crystal & symmetry & system & theory & result & observed \\
\hline
LiBO2 & P21/c & -1.5% biaxial strain in the (001) plane & DFT-r2SCAN & unit cell dimension a 5.742 Å; lattice parameter b 4.292 Å; lattice parameter c 6.451 Å; volumetric mass density 2.241 g/cm3; average nearest-neighbor distance 1.493 Å; smallest first-neighbour distance of lithium 1.933 Å & LiBO2 (monoclinic, infinite BO2 chains, P21/c): a = 5.853, b = 4.346 Å (single crystal, P2_1/c setting, single-crystal XRD, on the paper's own axes); unstrained LiBO2 (P21/c): density = 2.18 g/cm³ \\
L10 PtZn & P4/mmm & biaxially strained by -1.2% in the (001) plane & DFT-PBE & unit cell dimension a 2.840 Å; lattice parameter c 3.603 Å; volumetric mass density 14.88 g/cm3; average nearest-neighbor distance 2.698 Å; smallest first-neighbour distance of platinum 2.698 Å; first-shell Pt bond distance (max.) 2.840 Å & unstrained PtZn (P4/mmm): a = 2.864, c = 3.51 Å (diffraction) \\
rhombohedral GaP & R$\bar{3}$m & biaxially strained by -1.6% in the (10$\bar{1}$0) plane & DFT-PBE & unit cell dimension a 3.891 Å; lattice parameter c 18.99 Å; volumetric mass density 4.080 g/cm3; average nearest-neighbor distance 2.290 Å; smallest first-neighbour distance of gallium 2.381 Å; first-shell Ga bond distance (max.) 2.450 Å & unstrained GaP (zinc blende, F-43m): density = 4.138 g/cm³ \\
rhombohedral CNNbZr & R3m & biaxially strained by +1% in the (0001) plane & DFT-PBEsol & unit cell dimension a 3.217 Å; lattice parameter c 15.55 Å; volumetric mass density 7.510 g/cm3; average nearest-neighbor distance 2.244 Å; smallest first-neighbour distance of zirconium 2.281 Å; first-shell Zr bond distance (max.) 2.302 Å & - \\
tetragonal Hf$_2$O$_{10}$Zr$_3$ & I4/mmm & biaxially strained by -1.5% in the (001) plane & DFT-PBE & unit cell dimension a 3.552 Å; lattice parameter c 25.64 Å; volumetric mass density 8.117 g/cm3; average nearest-neighbor distance 2.187 Å; smallest first-neighbour distance of hafnium 2.183 Å; first-shell Hf bond distance (max.) 2.183 Å & - \\
CaAgCoAs2 & I-4m2 & - & DFT-PBE & unit cell dimension a 4.184 Å; lattice parameter c 10.93 Å; volumetric mass density 6.191 g/cm3; average nearest-neighbor distance 2.676 Å; smallest first-neighbour distance of cobalt 2.537 Å; first-shell Co bond distance (max.) 2.537 Å & - \\
anatase-type SnO2 & I41/amd & +2% uniaxial strain along [001] & DFT (LDA) & unit cell dimension a 3.954 Å; lattice parameter c 10.41 Å; volumetric mass density 6.148 g/cm3; average nearest-neighbor distance 2.042 Å; smallest first-neighbour distance of oxygen 2.042 Å; first-shell O bond distance (max.) 2.091 Å & unstrained SnO2 (P42/mnm): density = 6.95 g/cm³ (298 K) \\
rhombohedral AsMgPSi & R3m & biaxially strained by -3% in the (0001) plane & DFT-PBEsol & unit cell dimension a 3.777 Å; lattice parameter c 20.64 Å; volumetric mass density 3.091 g/cm3; average nearest-neighbor distance 2.331 Å; smallest first-neighbour distance of phosphorus 2.354 Å; first-shell P bond distance (max.) 2.573 Å & - \\
Co2NiGe6 & P-3m1 & - & DFT (LDA) & unit cell dimension a 3.943 Å; lattice parameter c 9.573 Å; volumetric mass density 7.891 g/cm3; average nearest-neighbor distance 2.383 Å; smallest first-neighbour distance of nickel 2.418 Å; first-shell Ni bond distance (max.) 2.449 Å & - \\
zinc-blende ZnS & F-43m & at 2 GPa & DFT-PBE & unit cell dimension a 5.396 Å; volumetric mass density 4.119 g/cm3; average nearest-neighbor distance 2.337 Å; smallest first-neighbour distance of sulfur 2.337 Å; first-shell S bond distance (max.) 2.337 Å; relative volume variation -2.654 % & ZnS (sphalerite, F-43m) at ambient pressure: density = 4.102 g/cm³ (293 K); ZnS (zincblende, F-43m) at ambient pressure: a = 5.406 Å \\
orthorhombic AlAsCd$_3$Ni$_3$ & Pmm2 & at a pressure of 7.5 GPa & DFT-PBEsol & unit cell dimension a 3.506 Å; lattice parameter b 8.113 Å; lattice parameter c 4.060 Å; volumetric mass density 8.844 g/cm3; average nearest-neighbor distance 2.545 Å; smallest first-neighbour distance of nickel 2.487 Å & - \\
LiNbO2 & P63/mmc & +1% biaxial strain in the (0001) plane & DFT-PBE & unit cell dimension a 2.948 Å; lattice parameter c 10.49 Å; volumetric mass density 5.545 g/cm3; average nearest-neighbor distance 2.146 Å; smallest first-neighbour distance of oxygen 2.143 Å; first-shell O bond distance (max.) 2.155 Å & unstrained LiNbO2 (P63/mmc): a = 2.9, c = 10.46 Å (experimental value quoted from earlier work) \\